Calculated properties

crystal & space group & case & theory & remark & result & observed \\
\hline
chlorothiazide (C7H6ClN3O4S2) & No. 1 & +1.5% (001) biaxial strain & rVV10 & doubtful & hole mass (harmonic mean over directions) 4.857 m_e & - \\
InAl4AsPSb3 & P1 & P1 order with 60% unlike pairs & LAK & doubtful: it includes the strain energy of another functional's geometry & energy relative to the Cm order 0.680 meV/atom & - \\
thortveitite-type In2Si2O7 & - & under an applied pressure of 3 GPa & r2SCAN & doubtful & hole mass (harmonic mean over directions) 2.217 m_e & - \\
Y2ScAlN4 & No. 12 & - & PET-OMat-S+D3(BJ) (machine-learned potential) & - & volume 12.1 Å³ per atom & - \\
Mg4ZnSe5 & No. 160 & - & sX-LDA & - & calculated band gap 2.77 eV & - \\
MnFe3B4 & No. 8 & - & HSE06 & - & net magnetic moment 1.22 μB per atom & - \\
SrO2 & No. 15 & - & r2SCAN & doubtful: the differences between the cells may be largely numerical noise or rounding & mean electron effective mass 1.04 electron masses & - \\
Ag4Cu3Al & No. 139 & under uniaxial strain of +3.6% in the [001] direction & r2SCAN+rVV10 & - & density of states within about 0.2 eV of the Fermi level 0.274 states/eV per atom & - \\
Ga2TeSe & No. 187 & - & MACE-MPA-0+D3(BJ) (machine-learned potential) & - & bulk modulus 32 GPa & - \\
Nb2Mn3Au & No. 194 & - & HSE06 & - & calculated band gap 0.00 eV & - \\
rock salt InP & No. 225 & -0.5% (001) biaxial strain & r2SCAN & - & volume 20.6 Å³ per atom & unstrained InP (F-43m): volume 25.27 Å³/atom (diffraction) \\
isoferroplatinum (FePt3) & - & under an applied pressure of 10 GPa & rSCAN & not the ground state & net magnetic moment 1.16 μB per atom & FePt3 (disordered fcc, Fm-3m) at ambient pressure: saturation moment per atom 1 μB (disordered by cold working, low temperature) \\
CoAu5In2Bi2 & No. 156 & - & PET-OMat-S (machine-learned potential) & - & formation energy 0.02 eV per atom & - \\
InGa3Al4N8 & P3m1 & +2.25% uniaxial strain along [0001], other dimensions held & HSE06 & - & calculated smallest direct gap 2.395 eV; hole mass (harmonic mean over directions) 0.781 m_e; energy relative to the unstrained cell 6.876 meV/atom; uniaxial stress, positive in tension 8.663 GPa & - \\
CdIn2GeBi4 & I-42m & - & SCAN & - & calculated band gap 0.00 eV & - \\
C6H4Te4 & No. 14 & - & TASK & doubtful & mean electron effective mass 0.81 electron masses & - \\